| compound | space group | system | functional | theoretical smallest direct gap [eV] | measured |
|---|---|---|---|---|---|
| orthorhombic tridymite (silicon(IV) oxide) | C222₁ | +1.5% uniaxial strain along [100] | PBE0 | 7.982 | unstrained SiO2 (P42/mnm): optical gap = 8.75 eV (single crystal, 290 K, optical absorption threshold) |